Computed values

Experiment gives unstrained Bi4O7 (P-1) a band gap of 1.82 eV (powder, UV-vis diffuse reflectance). Calculations on Bi4O7 [P-1] (+2% biaxial strain in the (001) plane, other dimensions held) with HSE12+SOC yield a calculated minimum direct band gap of 2.674 eV.